rhombohedral NiCu2In4 in R-3m, +3% biaxial strain in the (0001) plane / PET-MAD-S 1.6 (machine-learned potential) / volume 20 Å³ per atom
cubic NbCoNiAl in F-43m / HSE06 (remark: doubtful) / volume 13 Å³ per atom
orthorhombic LaAgO3 in Ama2 / revPBE0 / volume 15 Å³ per atom
orthorhombic germanium dioxide (GeO2) in Pna2_1, -0.5% uniaxial strain along [100] / HSE06 / volume 16 Å³ per atom; vs measured: unstrained GeO2 (P42/mnm): volume 9.26 Å³/atom (diffraction)
tetragonal Cu5InP in P4/mmm / AM05 / volume 13 Å³ per atom
orthorhombic Cs4PdPtH4 in Cmmm / mBEEF / volume 29 Å³ per atom
monoclinic KSeS7 in Cm / vdW-DF3-opt2 / volume 27 Å³ per atom
tetragonal Cr6ZnSi in P4/mmm / rMS-RPBEl (remark: doubtful) / volume 13 Å³ per atom
tetragonal ordered Na0.5Li0.5ScTe2 in I-4 / HSE06 / volume 36 Å³ per atom
CoAgNi4Ga2 in I4/mmm / r2SCAN+rVV10 / volume 12 Å³ per atom
orthorhombic magnesium orthovanadate (Mg3V2O8) in Cmce, -1% biaxial strain in the (001) plane / r²SCAN / volume 11 Å³ per atom
hexagonal YZnGa in P6_3mc, at 12 GPa / PBEsol / volume 17 Å³ per atom
rhombohedral ordered Ga0.5Al0.5P0.25As0.75 in R3m / BEEF-vdW / volume 23 Å³ per atom
monoclinic ordered LaI0.5Br2.5 in Cm / rVV10 / volume 33 Å³ per atom
hexagonal V4C2AsSe in P-6m2 / PET-MAD-S 1.6 (machine-learned potential) / volume 12 Å³ per atom
monoclinic GeSiCSn in Cc, at 2.5 GPa / PBEsol / volume 17 Å³ per atom